{"compound": "Mn4Pt3Ni", "space_group": "P4/mmm, no. 123", "method": "AM05", "net spin moment [μB per atom]": 2.20}
{"compound": "CrZrCN", "space_group": "R3m, no. 160", "method": "DFT (PBEsol)", "remark": "not the ground state", "net spin moment [μB per atom]": 0.53}
{"compound": "FeZn", "space_group": "Pm-3m, no. 221", "method": "WC+SOC", "net spin moment [μB per atom]": 1.11}
{"compound": "HfV2C", "space_group": "Cmmm, no. 65", "system": "keeping the HfTi2C lattice", "method": "LAK", "net spin moment [μB per atom]": 0.19}
{"compound": "Ru2Co3Ag", "space_group": "P4/mmm, no. 123", "method": "vdW-DF2", "net spin moment [μB per atom]": 0.59}
{"compound": "MnFe2Co", "space_group": "R-3m, no. 166", "method": "BEEF-vdW", "net spin moment [μB per atom]": 2.38}
{"compound": "Ag2TiCrS4", "space_group": "P2/m", "method": "r²SCAN+SOC", "remark": "doubtful", "net spin moment [μB per atom]": 0.25}
{"compound": "LaFe2Si", "space_group": "C2/m, no. 12", "method": "r2SCAN meta-GGA", "net spin moment [μB per atom]": 0.87}
{"compound": "CrWMo2Pt8", "space_group": "I4/mmm", "method": "TPSS", "net spin moment [μB per atom]": 0.08}
{"compound": "V4Mn5Os", "space_group": "Cmmm", "method": "DFT (PBEsol)", "net spin moment [μB per atom]": 0.21}
{"compound": "Gd3CuO6", "space_group": "P-1, no. 2", "method": "HSE06 hybrid DFT", "net spin moment [μB per atom]": 2.10}
{"compound": "NbCoGa2", "space_group": "P4/mmm, no. 123", "system": "-3% [100] uniaxial strain", "method": "r2SCAN meta-GGA", "net spin moment [μB per atom]": 0.15}
{"compound": "NaNiCl3", "space_group": "R-3, no. 148", "method": "PBEsol+U+SOC", "net spin moment [μB per atom]": 0.40}
{"compound": "Mn4Al4SiGe3", "space_group": "I4mm", "method": "DFT-LDA", "net spin moment [μB per atom]": 0.63}
{"compound": "Re3MoSe2Te6", "space_group": "P3m1, no. 156", "method": "LDA+SOC", "net spin moment [μB per atom]": 0.02}
{"compound": "NiPtF6", "space_group": "R-3, no. 148", "system": "(10-10) in-plane biaxial strain of +1.5%", "method": "r²SCAN+rVV10", "net spin moment [μB per atom]": 0.25, "measured": "unstrained NiPtF6 (LiSbF6 type, R-3): saturation moment per atom = 0.136 μB (4.2 K, magnetization vs 1/H)"}
{"compound": "HfCrSi2C4", "space_group": "P3m1, no. 156", "system": "keeping the HfMoSi2C4 lattice", "method": "MS-PBEl", "net spin moment [μB per atom]": 0.25}
{"compound": "Ru2Ag", "space_group": "P-6m2, no. 187", "method": "DFT (PBEsol)", "net spin moment [μB per atom]": 0.10}
{"compound": "RbFeSe2", "space_group": "C2/c, no. 15", "system": "(010) in-plane biaxial strain of -0.8%", "method": "r2SCAN meta-GGA", "net spin moment [μB per atom]": 0.00}
{"compound": "full-Heusler Co2MnGa", "system": "(111) in-plane biaxial strain of +1%", "method": "TPSS", "net spin moment [μB per atom]": 1.03, "measured": "unstrained Co2MnGa (L21 full Heusler (Cu2MnAl type), Fm-3m): saturation moment per atom = 1.012 μB (magnetometry)"}
{"compound": "MoCo3", "space_group": "P63/mmc", "system": "on the lattice of MoRh3", "method": "HSE12s", "net spin moment [μB per atom]": 1.89}
{"compound": "LaCo2Sn2B", "space_group": "P4/mmm, no. 123", "system": "keeping the LaCo2Ga2B lattice", "method": "AM05", "net spin moment [μB per atom]": 0.16}
{"compound": "Sc3VO4Br4", "space_group": "Fmm2", "system": "at 1.5 GPa", "method": "rev-vdW-DF2+U", "net spin moment [μB per atom]": 0.17}
{"compound": "SrRuTeO6", "space_group": "P312, no. 149", "system": "at 5 gigapascals", "method": "optB88-vdW", "net spin moment [μB per atom]": 0.22}
{"compound": "Mn5Mo", "space_group": "C2/m, no. 12", "method": "r2SCAN meta-GGA", "remark": "doubtful", "net spin moment [μB per atom]": 1.52}
{"compound": "Co3Ir", "space_group": "P-6m2", "method": "SOGGA11", "net spin moment [μB per atom]": 1.29}
{"compound": "NaRuO3", "space_group": "R-3c", "method": "r2SCAN meta-GGA", "net spin moment [μB per atom]": 0.00}
{"compound": "CoNi2Cu", "space_group": "P4/mmm, no. 123", "system": "keeping the CoPt2Cu lattice", "method": "SCAN", "net spin moment [μB per atom]": 0.81}
{"compound": "Er3InO", "space_group": "Pm-3m, no. 221", "method": "r²SCAN+SOC", "net spin moment [μB per atom]": 1.54}
{"compound": "Hf4CoMg", "space_group": "P4/mmm, no. 123", "method": "r2SCAN meta-GGA", "net spin moment [μB per atom]": 0.11}
{"compound": "CaInVF6", "space_group": "P312", "method": "WC", "net spin moment [μB per atom]": 0.22}
{"compound": "B19 TiAu", "space_group": "Pmma, no. 51", "system": "(001) in-plane biaxial strain of +1%", "method": "DFT-LDA", "net spin moment [μB per atom]": 0.23}